Ni7PdGe4Si4 in Pm, #6 (+1.6% strain along the [001] axis, no transverse cell relaxation) was studied in PBEsol, where its computed band gap equals 0.0 eV. rock-salt vanadium(II) oxide in Fm-3m, #225 was studied in PBE, where its computed band gap equals 0.0 eV. β-Sn3N4 in P63/m was studied in PBE0, where its computed band gap equals 2.1 eV. As measured, Sn3N4 (Fd-3m) has a band gap of 1.6 eV (powder, soft X-ray absorption and emission spectroscopy). Within PBEsol+U, hexagonal zinc(II) sulfide (wurtzite starting geometry) is found to have a computed band gap of 2.3 eV. In the lab, it shows a band gap of 3.91 eV (2H, 2 K, gap at Gamma).